## KGd<sub>2</sub>CuS<sub>4</sub> in Cmcm, orthorhombic
r2SCAN results
maximum on-site magnetic moment: 6.95 μ_B
magnetisation μ<sub>0M</sub>: 0.00 T
energy change from FM to the most stable non-FM ordering: -4 meV per magnetic atom

## SrGdAu<sub>2</sub>Sb<sub>2</sub> in P6<sub>3</sub>/mmc, hexagonal
r²SCAN+rVV10 results
remark: the magnetic order is undecided
maximum on-site magnetic moment: 7.07 μ_B
magnetisation μ<sub>0M</sub>: 0.00 T
modulus of the electron spin polarization P(E<sub>F</sub>): 0.0 %
energy change from FM to the most stable non-FM ordering: 0.0 meV per magnetic atom

## CsKCrI4 in P-4n2
r2SCAN results
maximum on-site magnetic moment: 3.69 μ_B
magnetisation μ<sub>0M</sub>: 0.00 T
energy change from FM to the most stable non-FM ordering: -1 meV per magnetic atom

## Rb2MnF5 in I4mm
r²SCAN+U results
maximum on-site magnetic moment: 3.19 μ_B
magnetisation μ<sub>0M</sub>: 0.30 T
energy change from FM to the most stable non-FM ordering: 0.0 meV per magnetic atom
experiment: Rb2MnF5 (P4/mmm): ordered moment 3.3 μB (for Mn, give or take 0.1, by neutron diffraction, on a powder)

## NiCrO(AsO4) in C2/c
r2SCAN results
maximum on-site magnetic moment: 2.41 μ_B
magnetisation μ<sub>0M</sub>: 0.13 T
energy change from FM to the most stable non-FM ordering: -23 meV per magnetic atom

## FeAsO<sub>4</sub> in Pmn2<sub>1</sub>, orthorhombic
r²SCAN+U results
maximum on-site magnetic moment: 3.99 μ_B
magnetisation μ<sub>0M</sub>: 0.00 T
energy change from FM to the most stable non-FM ordering: -67.4 meV per magnetic atom
experiment: FeAsO4 (P21/c): ordered moment 4.01 μB (for Fe, 4.2 K, time-of-flight neutron powder diffraction)

## Ti<sub>4</sub>Be<sub>4</sub>Al in Immm, orthorhombic
r2SCAN results
maximum on-site magnetic moment: 0.40 μ_B
magnetisation μ<sub>0M</sub>: 0.13 T
modulus of the electron spin polarization P(E<sub>F</sub>): 8 %
energy change from FM to the most stable non-FM ordering: 0.1 meV per magnetic atom

## CsCoO<sub>2</sub> in I-42d, tetragonal
HSE06 results
maximum on-site magnetic moment: 2.82 μ_B
magnetisation μ<sub>0M</sub>: 0.00 T
energy change from FM to the most stable non-FM ordering: -271 meV per magnetic atom
experiment: CsCoO2 (Cmce): ordered moment 2.628 μB (for Co, 300 K, neutron powder diffraction)

## Ti<sub>2</sub>Co<sub>2</sub>Pt in Cmcm, orthorhombic
r2SCAN results
maximum on-site magnetic moment: 1.29 μ_B
magnetisation μ<sub>0M</sub>: 0.00 T
modulus of the electron spin polarization P(E<sub>F</sub>): 0.0 %
energy change from FM to the most stable non-FM ordering: -14 meV per magnetic atom

## CoThBr<sub>6</sub> in R3, rhombohedral
r²SCAN+U results
remark: the magnetic order is undecided
maximum on-site magnetic moment: 2.68 μ_B
magnetisation μ<sub>0M</sub>: 0.13 T
energy change from FM to the most stable non-FM ordering: 0.0 meV per magnetic atom

## NpCoGa<sub>5</sub> in P4/mmm, tetragonal
PBEsol results
maximum on-site magnetic moment: 3.32 μ_B
magnetisation μ<sub>0M</sub>: 0.00 T
modulus of the electron spin polarization P(E<sub>F</sub>): 0.0 %
energy change from FM to the most stable non-FM ordering: -260 meV per magnetic atom

## HfMn6Sn6 in P6/mmm
r2SCAN results
maximum on-site magnetic moment: 3.59 μ_B
magnetisation μ<sub>0M</sub>: 0.00 T
modulus of the electron spin polarization P(E<sub>F</sub>): 0.0 %
energy change from FM to the most stable non-FM ordering: -30 meV per magnetic atom
experiment: ordered moment 2.18 μB (powder, for Mn, 2 K, neutron diffraction)

## MnRuO<sub>4</sub> in P2/c, monoclinic
r²SCAN+U results
maximum on-site magnetic moment: 2.90 μ_B
magnetisation μ<sub>0M</sub>: 0.20 T
modulus of the electron spin polarization P(E<sub>F</sub>): 95 %

## Ca<sub>2</sub>NiMnO<sub>6</sub> in P2<sub>1</sub>/c, monoclinic
PBE results
maximum on-site magnetic moment: 2.24 μ_B
magnetisation μ<sub>0M</sub>: 0.33 T
energy change from FM to the most stable non-FM ordering: 1 meV per magnetic atom

## alpha-Gd<sub>2</sub>S<sub>3</sub>
PBE results
maximum on-site magnetic moment: 6.89 μ_B
magnetisation μ<sub>0M</sub>: 0.00 T
energy change from FM to the most stable non-FM ordering: -7 meV per magnetic atom

## YUAs<sub>2</sub> in Fd-3m, cubic
r2SCAN results
maximum on-site magnetic moment: 2.40 μ_B
magnetisation μ<sub>0M</sub>: 0.31 T
modulus of the electron spin polarization P(E<sub>F</sub>): 64 %
energy change from FM to the most stable non-FM ordering: 37 meV per magnetic atom